First-principles data

| Compound | Space group | Case | Method | Remark | Result | measured |
|---|---|---|---|---|---|---|
| CsAg3Te2 | C2/m | - | r2SCAN+rVV10 | - | volumetric mass density 6.70 g cm⁻³; formation energy ΔE_cp relative to the most competing phases -22 meV per atom; atomisation energy per atom 3.03 eV per atom | - |
| Mg5In | #164 | - | GGA-PBEsol | - | 300 K nanowire resistivity for a square cross section 8 nm on a side 14.4 μΩ cm | - |
| KNO3 | Pmmn | - | r²SCAN | - | electronic contribution to the dielectric constant 2.32; frequency of the lowest Γ-point optical mode -18 cm-1; highest phonon frequency at Γ with the non-analytical term correction 1474 cm-1 | - |
| K2PbP4O12 | #82 | - | HSE06 | - | computed energy gap 6.65 eV | - |
| TaNbO5 | #139 | - | r²SCAN | - | magnetic moment per atom 0.00 μB/atom | - |
| Ag2PtBr6 | R-3 | - | r2SCAN+rVV10 | - | volumetric mass density 6.31 g cm⁻³; formation energy ΔE_cp relative to the most competing phases -41 meV per atom; atomisation energy per atom 2.78 eV per atom | - |
| 3R-ZrCl2 | R3m | - | HSE06 with spin-orbit coupling | - | HSE06 spin-splitting energy ΔE at the CBM 22 meV; HSE06+SOC band gap 1.35 eV; VBM spin splitting (HSE06) 43 meV; HSE06+SOC band gap indirectness (E_dir − E_g) 0.70 eV; valley splitting Δ_v of the valence band edge at the HSE06 level 43 meV | - |
| cristobalite-type boron phosphate | - | gap: HSE06, wavelength: 589, thickness: 500 | r2SCAN with independent particles and HSE06's gap | - | polarization anisotropy of the absorption onset 0.03 eV; absorption coefficient at 589 nm 0.00 per μm; ε_∞ (IPA) 2.48; reciprocal dispersive power 103.4 | electronic permittivity = 2.7 (tetragonal I-4, single crystal, in the basal plane, 300 K, FTIR reflectivity) |
| KHfS2 | R-3m | - | r2SCAN+rVV10, from the optical spectrum | - | ω_p,intra 4.00 eV | - |
| Ni3BeB4 | #25 | - | r²SCAN | - | volumetric mass density 6.07 g cm⁻³; formation energy ΔE_cp relative to the most competing phases 130 meV per atom; atomisation energy per atom 5.43 eV per atom; electronic density of states at the Fermi level N(E_F) 0.27 per eV per atom | - |
| Ru3RhB6 | #187 | compare: mixture | RPBE | - | V_RPBE 9.65 Å³ per atom; RPBE formation energy -0.292 eV per atom | - |
| Cs4Cu2PdS6 | #12 | - | r2SCANh | - | magnetic moment per atom 0.00 μB/atom | - |
| KHg2 | #74 | - | r²SCAN | - | formation energy from the elements -0.30 eV per atom | formation enthalpy = -18.5 kcal/mol (orthorhombic, 298 K) |
| Bi3O2SBr3 | #99 | - | HSE06 | - | computed min. direct gap 1.44 eV | - |
| RbYSe2 | R-3m | - | r2SCAN+rVV10 | - | volumetric mass density 4.57 g cm⁻³; formation energy ΔE_cp relative to the most competing phases -173 meV per atom; atomisation energy per atom 4.69 eV per atom | - |
| Cs2NaCeCl6 | Fm-3m | - | r2SCAN+rVV10 | the magnetic order is undecided | maximum local moment m_max 0.99 Bohr magnetons; magnetization 0.04 T; FM stabilisation energy against the most favourable competing order 0.0 meV per magnetic atom | - |